{"compound": "Ag2Ni3Sn2", "space_group": "Cm", "system": "(010) face, 6.0 Å thick", "method": "DFT (r2SCAN)", "calculated band gap Eg [eV]": 0.00}
{"compound": "CuSnS2", "space_group": "P4mm", "system": "two-dimensional structure, 3L", "method": "DFT-LDA", "calculated band gap Eg [eV]": 0.00}
{"compound": "HfPtGe2", "space_group": "Pmn21", "system": "(100) face, 7.6 Å thick", "method": "DFT (r2SCAN)", "calculated band gap Eg [eV]": 0.00}
{"compound": "Sb2Se3", "space_group": "Pnma", "system": "sheet, 2 layers", "expt.": "bulk Sb2Se3 (orthorhombic, Pnma): band gap 1.2 eV", "method": "HSEsol", "calculated band gap Eg [eV]": 1.19}
{"compound": "beta-Sn3N4", "space_group": "P63/m", "expt.": "Sn3N4 (Fd-3m): band gap 1.6 eV (powder, soft X-ray absorption and emission spectroscopy)", "method": "HSEsol", "calculated band gap Eg [eV]": 1.31}
{"compound": "CuAlHfTiO6", "space_group": "R3", "method": "GW (G0W0 from PBEsol)", "calculated band gap Eg [eV]": 2.08}
{"compound": "LuInO3", "space_group": "R-3", "method": "HSE06@PBE", "calculated band gap Eg [eV]": 4.54}
{"compound": "Ti2IrCo2Al", "space_group": "Amm2", "system": "(010) face, 3.8 Å thick", "method": "DFT (PBEsol)", "calculated band gap Eg [eV]": 0.00}
{"compound": "rock-salt AlN", "system": "(001) face, 18.2 Å thick", "expt.": "bulk AlN (wurtzite, P63mc): band gap 6.2 eV (300 K, direct)", "method": "HSE06@PBE", "calculated band gap Eg [eV]": 4.42}
{"compound": "YBiV2O8", "space_group": "I-4m2", "expt.": "Bi0.5Y0.5VO4 (alloy, I41/amd): band gap 2.7 eV (diffuse reflectance onset)", "method": "HSEsol", "calculated band gap Eg [eV]": 3.92}
{"compound": "chalcopyrite CuGaSe2", "space_group": "I-42d", "expt.": "band gap 1.68 eV (chalcopyrite)", "method": "PBE+D3", "remark": "doubtful: so small a gap may close between the k-points", "calculated band gap Eg [eV]": 0.09}
{"compound": "SnSi5", "space_group": "P3m1", "system": "(11-20) face, H-capped slab of thickness 4.0 Å", "method": "GLLB-SC", "calculated band gap Eg [eV]": 3.18}
{"compound": "CuInTe2", "space_group": "P3m1", "system": "(11-20) face, 4.4 Å thick", "expt.": "bulk CuInTe2 (I-42d): band gap 0.95 eV", "method": "hybrid DFT (HSE06)", "calculated band gap Eg [eV]": 1.91}
{"compound": "MgCdZnTe3", "space_group": "P63mc", "method": "HSE06@PBE", "calculated band gap Eg [eV]": 1.80}
{"compound": "ZrO2", "space_group": "P42/nmc", "system": "(100) surface, 10.8 Å film", "expt.": "bulk ZrO2 (tetragonal, P42/nmc): band gap 5.8 eV", "method": "DFT (r2SCAN)", "calculated band gap Eg [eV]": 3.99}
{"compound": "WMoS2Te2", "space_group": "Cm", "system": "two-dimensional structure, 1 monolayer", "method": "hybrid DFT (HSE06)", "calculated band gap Eg [eV]": 1.74}
{"compound": "diamond cubic Si", "space_group": "Fd-3m", "system": "(001) face, H-capped slab of thickness 16.3 Å", "expt.": "bulk Si (diamond cubic, Fd-3m): band gap 1.12 eV (300 K, absorptance spectroscopy with Tauc analysis)", "method": "HSE06@PBE", "calculated band gap Eg [eV]": 1.52}
{"compound": "Sn3TeSSe4", "system": "two-dimensional structure", "method": "DFT (PBE)", "calculated band gap Eg [eV]": 0.16}
{"compound": "CdZnTe2", "space_group": "R3m", "method": "DFT-LDA", "calculated band gap Eg [eV]": 0.78}
{"compound": "HfZrSe4", "space_group": "C2/m", "system": "two-dimensional structure, 1 monolayer", "method": "rev-vdW-DF2", "calculated band gap Eg [eV]": 0.42}
{"compound": "NbPO5", "space_group": "P4/nmm", "method": "HSE03", "calculated band gap Eg [eV]": 4.55}
{"compound": "SnGeBi4Te8", "space_group": "C2/m", "method": "HSE06@PBE", "calculated band gap Eg [eV]": 0.85}
{"compound": "MgCdHgZnTe4", "space_group": "C2", "method": "DFT (PBE)", "calculated band gap Eg [eV]": 0.67}
{"compound": "NbH", "system": "(001) thin film, about 8 Å thick, with chlorine in place of the outermost hydrogen", "method": "DFT (PBE)", "calculated band gap Eg [eV]": 0.00}
{"compound": "AgTlSe", "space_group": "Pnma", "system": "(010) face, 9.4 Å thick", "method": "HSE06@PBE", "calculated band gap Eg [eV]": 1.88}
{"compound": "MgCdZn2S4", "space_group": "P3m1", "system": "(11-20) face, 7.9 Å thick", "method": "DFT (PBE)", "calculated band gap Eg [eV]": 2.39}
{"compound": "Hf2ZrS6", "space_group": "R-3", "system": "sheet, 2 layers", "method": "HSE06@PBE", "calculated band gap Eg [eV]": 2.04}
{"compound": "Ga2AlAs3", "space_group": "Imm2", "system": "(100) surface, 4.0 Å film", "method": "r²SCAN+D3(BJ)-ATM", "calculated band gap Eg [eV]": 2.00}
{"compound": "Ti2NbN3", "space_group": "I4/mmm", "system": "(001) face, 19.4 Å thick", "method": "optB86b-vdW", "calculated band gap Eg [eV]": 0.00}
{"compound": "NaBiS2", "space_group": "R-3m", "system": "(11-20) face, 4.0 Å thick", "expt.": "NaBiS2 (alloy, Fm-3m): band gap 1.4 eV (nanostructure, optical absorption)", "method": "hybrid DFT (HSE06)", "calculated band gap Eg [eV]": 3.09}
{"compound": "zinc-blende CdS", "system": "(110) face, 16.8 Å thick", "expt.": "bulk CdS (sphalerite, F-43m): band gap 2.42 eV (298 K)", "method": "HSE06@PBE", "calculated band gap Eg [eV]": 2.22}
{"compound": "MnZn", "space_group": "Pm-3m", "method": "DFT (PBE)", "calculated band gap Eg [eV]": 0.00}